Simulation summary

| Crystal | Space group | System | Theory | Result | experiment |
|---|---|---|---|---|---|
| GdBiFe$_2$O$_6$ (gadolinium bismuth iron oxide) | P2$_1$/m | - | HSE06 | theoretical band gap 3.2 eV | GdBiFe2O6 (alloy, Pnma): band gap 1.8 eV (UV-vis absorption) |
| WMoTe$_4$ (tungsten molybdenum telluride) | P-6m2 | - | HSE06 | volume 27 Å³ per atom | - |
| Ba$_6$SrCa$_2$Al$_6$O$_{18}$ | R-3m | temperature: 600, mass of: Ca, mass: 173.0 | Boltzmann equation in r2SCAN, with Ca's mass set to 173 | share of the lattice thermal conductivity that is tunnelling between modes at 600 K by the Boltzmann equation in r2SCAN, with one element's mass changed 54.00 %; share of the heat-carrying phonons' scattering that is by four-phonon collisions at 600 K by the Boltzmann equation in r2SCAN, with one element's mass changed 22.0 %; free path beyond which half of the heat is carried at 600 K by the Boltzmann equation in r2SCAN, with one element's mass changed 6.6 nm; lattice thermal conductivity along a at 600 K by the Boltzmann equation in r2SCAN, with one element's mass changed 1.14 W/(m K); lattice thermal conductivity along b at 600 K by the Boltzmann equation in r2SCAN, with one element's mass changed 1.14 W/(m K); lattice thermal conductivity along c at 600 K by the Boltzmann equation in r2SCAN, with one element's mass changed 0.95 W/(m K) | - |
| BaSbTe3 | P212121 | (100) surface | r²SCAN | surface energy 0.3 J/m² | - |
| La2Sc2O5 | Imma | - | r2SCAN's bands fitted to HSE06's (with spin-orbit coupling) | band gap of the bands used, in HSE06 with spin-orbit coupling, negative for an overlap 0.02 eV | - |
| Ca$_2$WO$_5$ (calcium tungsten oxide) | P2$_1$ | temperature: 300 | r2SCAN+U | lattice thermal conductivity in its best direction at 300 K by the Boltzmann equation in r2SCAN+U 2.85 W/(m K); mean lattice thermal conductivity with one isotope of each element at 300 K by the Boltzmann equation in r2SCAN+U 2.49 W/(m K); share of the heat-carrying phonons' scattering that is by four-phonon collisions at 300 K by the Boltzmann equation in r2SCAN+U 9.8 %; free path beyond which half of the heat is carried at 300 K by the Boltzmann equation in r2SCAN+U 16.3 nm; lattice thermal conductivity along a at 300 K by the Boltzmann equation in r2SCAN+U 2.83 W/(m K); lattice thermal conductivity along b at 300 K by the Boltzmann equation in r2SCAN+U 2.46 W/(m K) | - |
| Lu$_6$BeI$_{12}$ (lutetium beryllium iodide) | R-3 | - | r²SCAN | energy of formation -1.3 eV per atom | - |
| Ag2InGaTe2Se2 | Pc | - | AMSET without the carriers' screening of phonons (r2SCAN's bands fitted to HSE06's, with spin-orbit coupling) | share of polar phonons in the pure crystal's scattering of holes at 900 K 93 %; ratio of the best axis's peak power factor with holes at 900 K by AMSET to the worst axis's at that doping 1.7; peak power factor with holes at 900 K by AMSET along the best axis 11.6 μW/(cm K²); conductivity with 10¹⁹ holes per cm³ at 900 K by AMSET 14 S/cm; mobility with 10¹⁹ holes per cm³ at 900 K by AMSET 9 cm²/(V s) | - |
| Sc$_7$Ti$_4$N$_{12}$ (scandium titanium nitride) | P-1 | - | PBEsol | net moment 0.0 μB per atom | - |
| Li$_3$PtGe$_2$ (lithium platinum germanide) | I4$_1$/amd | - | PBEsol | shear modulus 34 GPa; Young's modulus 89 GPa | - |
| Ca$_2$Hg$_2$Ti$_3$GeO$_{12}$ | P2$_1$/c | - | r2SCANh | theoretical band gap 3.5 eV | - |
| CaPtGe (calcium platinum germanide) | P2$_1$3 | - | PBEsol | theoretical band gap 0.0 eV | - |